1. WTiCN (space group I4$_{1}$md): PET-OMat-S (machine-learned potential) Voigt–Reuss–Hill shear modulus 135.3 GPa, Young's modulus E in the Hill approximation 349.4 GPa, c$_{11}$ 617.8 GPa, c$_{12}$ 164.3 GPa, c$_{13}$ 140.3 GPa, c$_{33}$ 426.4 GPa
2. CsCl-type CsH (space group Pm$\bar{3}$m): SevenNet-l3i5+D3(BJ) (machine-learned potential) volume per atom 27.6 Å3/atom; vs expt.: CsH (Fm-3m): volume 32.40 Å³/atom (diffraction)
3. Pt$_{4}$Si (space group I4/m): TM volume per atom 14.8 Å3/atom
4. GaY$_{2}$Sc$_{3}$N$_{6}$ (space group P$\bar{6}$m2): LDA calculated E$_{g}$^dir 1.181 eV
5. GaPtRhHf (space group I$\bar{4}$m2): LDA (VWN) calculated E$_{g}$ 0.00 eV
6. SnSe (space group Fmm2), at a pressure of 3 GPa: rVV10 min. optical phonon freq. at Γ (imag. as negative) 38.25 cm-1
7. SrLaPt2P2 (space group P-3m1): PBEsol c$_{33}$ 131.3 GPa, c$_{44}$ 40.71 GPa, Voigt-Reuss-Hill Poisson ratio ν$_{VRH}$ 0.310, longitudinal acoustic velocity (polycrystalline average) 4.319 km s⁻¹, polycrystalline transverse sound velocity 2.266 km s⁻¹, θ$_{D}$ from the mean sound velocity 273.5 K
8. chalcopyrite BeGeN$_{2}$: MS1 volume per atom 9.2 Å3/atom